Computed values

| compound | space group | case | functional | remark | result | observed |
|---|---|---|---|---|---|---|
| MgZn$_{5}$S$_{3}$Se$_{3}$ | P3m1, no. 156 | - | DFT (PBEsol) | - | elastic constant C13 40.97 GPa; elastic constant C33 121.0 GPa; elastic constant C44 23.50 GPa; Poisson's ratio (Hill average) 0.318; longitudinal speed of sound in a polycrystal 4.855 km/s; transverse speed of sound in a polycrystal 2.508 km/s | - |
| γ-iron disilicide | - | +1% biaxial strain in the (111) plane | HSEsol | - | lowest optical phonon at the zone centre (negative if imaginary) 290.9 cm⁻¹ | - |
| SrLaAgAl | F-43m, no. 216 | - | HSE06 hybrid DFT | - | density of states within about 0.2 eV of the Fermi level 0.668 states/eV per atom; mean Fermi velocity 4.227 10⁵ m/s; shear modulus (Hill average) 20.39 GPa; Young's modulus (Hill average) 52.41 GPa; elastic constant C11 56.29 GPa; elastic constant C12 32.82 GPa | - |
| CsBrF2 | R-3m | +1.5% biaxial strain in the (0001) plane, other dimensions held | AM05 | - | energy relative to the unstrained cell -0.031 meV/atom; mean in-plane stress, positive in tension 0.299 GPa | - |
| Ca5NbO6 | C2/m | - | vdW-DF-cx | doubtful: it includes the strain energy of another functional's geometry | formation energy -2.83 eV per atom | - |
| FeTaF6 | Fm-3m | -2% uniaxial strain along [001] | DFT (PBEsol) | - | lowest optical phonon at the zone centre (negative if imaginary) -26.17 cm⁻¹ | - |
| CdTlF6 | R-3 | - | r2SCAN meta-GGA | doubtful | volume 16.7 Å³ per atom | - |
| CoAg$_{2}$Cu | P4/mmm, no. 123 | - | SCAN | - | density of states within about 0.2 eV of the Fermi level 0.362 states/eV per atom; mean Fermi velocity 6.311 10⁵ m/s; spin polarisation near the Fermi level -24.66 %; largest spin moment on one atom 2.119 μB | - |
| ordered YInSe$_{2.5}$S$_{0.5}$ | Cm, no. 8 | -3% uniaxial strain along [001] | rVV10 | - | volume 28.6 Å³ per atom | - |
| TiV$_{5}$ | P2/m, no. 10 | - | PET-OMat-S (machine-learned potential) | - | volume 14.0 Å³ per atom | - |
| Co$_{3}$CuAl$_{2}$ | P4mm, no. 99 | +3% biaxial strain in the (001) plane | PBEsol+SOC | - | net magnetic moment 0.41 μB per atom | - |
| ScZrO | P4/nmm, no. 129 | - | HSE06 hybrid DFT | - | bulk modulus 133 GPa | - |
| SrMg2H6 | P-31m | -2.25% biaxial strain in the (11-20) plane | optPBE-vdW | - | lowest optical phonon at the zone centre (negative if imaginary) 93.72 cm⁻¹ | - |
| ordered In$_{0.2}$Ga$_{0.2}$Al$_{0.6}$N | Imm2, no. 44 | - | DFT (PBEsol) | - | mean electron effective mass 0.24 electron masses | - |
| cubic boron monoarsenide | F-43m, no. 216 | +5.4% shear strain between [110] and [001] | DFT (PBEsol) | - | lowest optical phonon at the zone centre (negative if imaginary) 666.2 cm⁻¹; mean lattice thermal conductivity at 300 K 1133 W/(m K); mean lattice thermal conductivity at 300 K with a single isotope of each element 1303 W/(m K) | unstrained BAs (F-43m): thermal conductivity 1500 W/(m K) (295 K, nanosecond TDTR) |
| YCr$_{2}$SiP | I4mm, no. 107 | - | DFT (PBEsol) | not the ground state | density of states within about 0.2 eV of the Fermi level 0.826 states/eV per atom; spin polarisation near the Fermi level 40.36 %; shear modulus (Hill average) 71.58 GPa; Young's modulus (Hill average) 185.6 GPa; elastic constant C11 205.9 GPa; elastic constant C12 130.0 GPa | - |